With DFT (PBEsol), we obtain for FeMg3S8 (R-3) (remark: doubtful: the gap is so narrow that the bands may be inverted) an electron effective mass m* of 1.40 m₀. With revPBE, we obtain for ScInN2 (R-3m) (+4.5% uniaxial strain along [1-100]) (remark: doubtful: it includes the strain energy of another functional's geometry) a ΔE vs. the undeformed cell of 15.81 meV/atom. Calculations on BiSeBr (Pnma) with r2SCAN+D3(BJ) yield a calculated band gap of 1.91 eV. In the lab, it shows an optical gap of 1.5 eV (light polarised E parallel to c). With DFT (PBE), we obtain for wurtzite GaSb (P6_3mc) a bulk modulus B_0 of 45 GPa. Experiment gives GaSb (4-coordinated, F-43m) a bulk modulus of 56.1 GPa. Calculations on a sheet of WTeSe (+2.25% biaxial strain in its plane) with DFT (PBEsol) yield an average nearest-neighbor distance of 2.597 Å, a thickness between the outermost atoms of 3.706 Å, a shortest W–neighbor distance in the first coordination shell of 2.537 Å and a longest W–neighbour distance in the first coordination sphere of 2.720 Å. Calculations on HfTlAlBi2 (P-4m2) (-2.4% biaxial strain in the (100) plane) with DFT (PBEsol) yield a volume per atom of 30.0 Å³ per atom. With MACE-MPA-0 (machine-learned potential), we obtain for TiGaSb (Fdd2) (+1.6% biaxial strain in the (010) plane) a volume per atom of 18.5 Å³ per atom. Calculations on 1T-HfSe2 (P-3m1) (at 3 GPa) with r2SCAN+D3(BJ) yield an a-axis length of 3.699 Å, a c lattice constant of 5.929 Å, a mass per unit volume of 7.953 g/cm³, an average nearest-neighbor distance of 2.647 Å, a shortest Se–neighbor distance in the first coordination shell of 2.647 Å and a longest Se–neighbour distance in the first coordination sphere of 2.647 Å. Measurements on HfSe2 (CdI2 type, P-3m1) at ambient pressure find a = 3.748 Å. Measurements on HfSe2 (P-3m1) at ambient pressure find a density of 7.46 g/cm³. With r2SCAN meta-GGA, we obtain for LaSb2As3 (P-6m2) (+1.5% biaxial strain in the (10-10) plane) a c lattice constant of 10.86 Å, a mass per unit volume of 6.252 g/cm³, an average nearest-neighbor distance of 2.950 Å, a shortest As–neighbor distance in the first coordination shell of 2.909 Å, a longest As–neighbour distance in the first coordination sphere of 3.095 Å and a perpendicular strain ε_⊥ along the (10-10) normal of -1.396 %. Calculations on Sr2ZnN2 (I4/mmm) (-1% biaxial strain in the (100) plane) with PET-OMAD-S+D3(BJ) (machine-learned potential) yield a volume per atom of 17.7 Å³ per atom. In experiments on unstrained Sr2ZnN2 (I4/mmm), the volume is 19.24 Å³/atom (diffraction). With DFT (PBEsol), we obtain for Sc2InYN4 (P4/mmm) a volume per atom of 12.4 Å³ per atom. Calculations on Nb4WCN4 (P3m1) with DFT-LDA yield a density of states within about 0.2 eV of the Fermi energy of 0.221 states/eV per atom. With DFT (PBEsol), we obtain for Ti3InO6 (R3) a volume per atom of 11.0 Å³ per atom. Calculations on SnSi7 (P-43m) (+1% biaxial strain in the (001) plane, other dimensions held) with DFT-LDA (remark: without LO-TO splitting) yield a highest phonon wavenumber at q = 0 (without LO–TO splitting) of 475 cm^-1. Calculations on Mn2AlB2 MAB phase with SevenNet-l3i5 (machine-learned potential) yield a volume per atom of 9.1 Å³ per atom. Experimentally, it has a volume of 9.35 Å³/atom (diffraction). Calculations on Cd7Se2Te5 (R3m) (on the lattice of Hg7Se2Te5) with DFT (PBE) (remark: doubtful: the gap is so narrow that the bands may be inverted) yield an electron effective mass m* of 0.04 m₀. Calculations on MgZrO3 (Amm2) with HSE06@PBE yield a calculated band gap of 3.54 eV. Calculations on Pb2NbTiO6 (P4/mmm) with DFT (PBE) yield a mass per unit volume of 8.262 g/cm³, an average nearest-neighbor distance of 2.157 Å, an a-axis length of 4.030 Å, a c lattice constant of 8.057 Å and a ⟨d⟩ from the Nb site to its 6 NNs of 2.019 Å. Calculations on BPS4 (I222) (+3.6% biaxial strain in the (001) plane, other dimensions held) with rev-vdW-DF2 yield a lowest optical phonon frequency at Γ (imaginary shown as negative) of 74.25 cm^-1. Calculations on In4S (P-42_1c) with DFT (PBEsol) yield a volume per atom of 24.4 Å³ per atom. Calculations on AuAg (P4/mmm) with CHGNet 0.3.0 (machine-learned potential) yield a lowest optical phonon frequency at Γ (imaginary shown as negative) of 68.01 cm^-1. Calculations on LiNbS3 (P4mm) with r2SCAN+rVV10 yield an E_form of -1.00 eV/atom. With MACE-MPA-0 (machine-learned potential), we obtain for GeSi5N8 (Pm) (+1.2% uniaxial strain along [001]) a ΔE vs. the undeformed cell of 1.512 meV/atom and a stress along the uniaxial loading direction (positive for tension) of 3.751 GPa. With DFT (PBEsol), we obtain for InGaO3 (R3c) (+1.5% uniaxial strain along [0001]) an electron effective mass m* of 0.18 m₀.